Mn$_2$BeB$_2$ (I4$_1$/amd, #141)
functional: r²SCAN
calculated density: 5.60 g/cm³
decomposition energy ΔE$_d$ (compound minus competing phases): 67 meV atom⁻¹
E$_{coh}$ per atom: 4.86 eV per atom
density of states at the Fermi level: 0.28 per eV per atom

WP (P$\bar{6}$m2, #187), no spin
functional: r²SCAN
ΔH$_f$: -0.43 eV per atom

PbIF (P4/nmm, #129)
functional: GGA-PBE
cell volume per atom: 30.6 Å3/atom
measured: volume = 26.33 Å³/atom (293 K, diffraction)

CrCl$_2$ (Immm, #71)
functional: r²SCAN+rVV10
net magnetization: 0.00 μB per atom

ordered Se$_3$Br$_{1.5}$Cl$_{0.5}$ (P1, #1)
functional: r²SCAN+D4
calculated density: 4.25 g/cm³
decomposition energy ΔE$_d$ (compound minus competing phases): 20 meV atom⁻¹

PbNiCo$_3$O$_8$ (C2/m, #12)
functional: r²SCAN+U
cell volume per atom: 11.5 Å3/atom

Gd$_{15}$YO$_{20}$Se$_4$ (P3m1, #156)
functional: r²SCAN
remark: the magnetic order is undecided
net magnetization: 0.17 μB per atom

VMnCo$_2$ (Fm$\bar{3}$m, #225)
functional: r²SCAN
shear modulus: 106 GPa
modulus of elasticity: 268 GPa

TbB2H2 (P-3m1)
functional: GGA-PBE
ΔH$_f$: -0.19 eV per atom

Cr$_2$CoH$_5$ (I4mm, #107)
functional: r²SCAN
net magnetization: 1.00 μB per atom

AgAu$_4$I$_5$ (P$\bar{4}$2$_1$m, #113)
functional: HSE
calculated minimum direct band gap: 2.19 eV

inverse trirutile Mn$_2$TeO$_6$ (P4$_2$/mnm, #136)
functional: r²SCAN
calculated density: 5.69 g/cm³
E$_{coh}$ per atom: 4.52 eV per atom
measured: density = 5.69 g/cm³ (trirutile, powder, 293 K, pycnometry)

VCo3Be2 (P-3m1)
functional: GGA-PBEsol
cell volume per atom: 9.5 Å3/atom

LuCuGe (P6$_3$mc, #186)
functional: GGA-PBE
ΔH$_f$: -0.64 eV per atom

SnSe (I41/amd)
functional: r²SCAN
cell volume per atom: 27.4 Å3/atom
measured: SnSe (Fm-3m): volume = 27.27 Å³/atom (diffraction)

Cs$_2$LiScBr$_6$ (R$\bar{3}$m, #166)
functional: r²SCAN
net magnetization: 0.00 μB per atom

Zn3H2Cl4 (P42/m)
functional: r²SCAN
calculated density: 2.66 g/cm³
decomposition energy ΔE$_d$ (compound minus competing phases): 79 meV atom⁻¹
E$_{coh}$ per atom: 2.43 eV per atom

SmCoBi (F$\bar{4}$3m, #216)
functional: r²SCAN
remark: 4f levels left out
calculated VBM–CBM gap: 0.00 eV

Li$_2$MnScO$_4$ (P$\bar{1}$, #2)
functional: r²SCAN
maximum local moment m$_{max}$: 3.28 μB
μ_0M_s: 0.00 T
lowest energy among non-FM spin configurations, referenced to FM: -11 meV per magnetic atom

RbCoO$_2$ (C2/c, #15)
functional: r²SCAN+U
ΔH$_f$: -1.39 eV per atom

Sm$_2$MgN$_4$S (P4/nmm, #129)
functional: r²SCAN+rVV10
ΔH$_f$: -1.30 eV per atom

Ti$_3$Ga$_4$ (I4/mmm, #139)
functional: r²SCAN
ΔH$_f$: -0.46 eV per atom

cristobalite-type BPO$_4$ (I$\bar{4}$, #82), gap: G0W0
functional: the Bethe-Salpeter equation (on r²SCAN's bands)
S$_1$ exciton binding energy (BSE): 1.383 eV
first bright exciton energy above S$_1$: 668 meV
splitting between the lowest singlet and the first non-dark singlet: 561 meV
energy of the lowest singlet exciton relative to the lowest triplet: 455.3 meV

ordered Rb$_{0.5}$K$_{0.5}$O (P$\bar{6}$2m, #189)
functional: r²SCAN
weight fraction released as O$_2$ in the first step: 5.1 %